Simulation summary

Compound  Space group  System  measured  Method  Computed energy band gap [eV]
Nb<sub>2</sub>PtS<sub>4</sub>Se<sub>2</sub>  C2/m  -1.2% (010) biaxial strain  -  HSE06+D3(BJ)  0.00
C14H14Cl2N2O4Pt  C2/c  -  -  HSE06+D3  3.32
AlMo<sub>2</sub>Ni<sub>3</sub>  P4/mmm  -  -  MGGAC  0.00
Al<sub>6</sub>OsReU<sub>4</sub>  P-3m1  +3% [0001] uniaxial strain  -  LDA  0.00
C<sub>2</sub>CuSc<sub>2</sub>  C2/m  uniaxial [001] strain of -3%, laterally clamped  -  r2SCAN  0.00
monoclinic ordered In2S0.5Se0.5Te2  No. 8  with the lattice vectors of Sb4SSeTe4  -  HSE06+D3(BJ)  0.19
BiCsNa<sub>2</sub>Se<sub>4</sub>  I-42m  -  -  HSE06  1.81
cinnabar (HgS)  P3221  -  band gap 2.27 eV (roughly, an optical gap, at an unstated temperature)  HSEsol  2.18
Pb4CdS3Se2  I4/mmm  -  -  GW (G0W0 from r2SCAN)  0.97
Lu<sub>2</sub>Pt  Pnma  -  -  SG4  0.00
Ba<sub>2</sub>InLi<sub>6</sub>  P-3m1  -3% [0001] uniaxial strain  -  HSE06  0.00
beta-InSe  -  under +1.2% shear between [1-100] and [11-20]  unstrained InSe (P63/mmc): band gap 1.34 eV (12 K, photoluminescence)  B3PW91  1.58
Ir<sub>7</sub>Zr  Fm-3m  -  -  HSEsol  0.00
Al<sub>3</sub>AuNi<sub>4</sub>  P4/mmm  -  -  PBEsol  0.00
Ag<sub>2</sub>Cl<sub>6</sub>LiP  R3  -  -  HSE06+D3  4.45
C9H8ClNO3  P-1  -  -  GW (G0W0 from r2SCAN)  5.71
Pd<sub>6</sub>Si  P4/mmm  at a pressure of 6 GPa  -  WC  0.00
zinc blende GeSn  -  -  -  LDA  0.00
Au2ZnGeS4  Pmn21  -  -  r2SCAN  1.24
AlGa<sub>2</sub>In<sub>4</sub>P<sub>7</sub>  R3m  uniaxial [1-100] strain of +1%, laterally clamped  -  HSE06  1.51
AlGaO<sub>3</sub>  C2/c  -0.8% (001) biaxial strain  AlGaO3 (alloy, R-3c): band gap 6.45 eV (film, XPS energy-loss onset)  DD-r2SCANH  6.42
CoH<sub>6</sub>Rh  R-3  -  -  HSE06  0.89
Nb<sub>2</sub>Sb<sub>4</sub>Si<sub>4</sub>TaV  I4mm  keeping the Nb<sub>2</sub>TaVGe<sub>4</sub>Sb<sub>4</sub> lattice  -  MGGAC  0.00
AuSb<sub>2</sub>U  P4/nmm  -  -  HSE06  0.00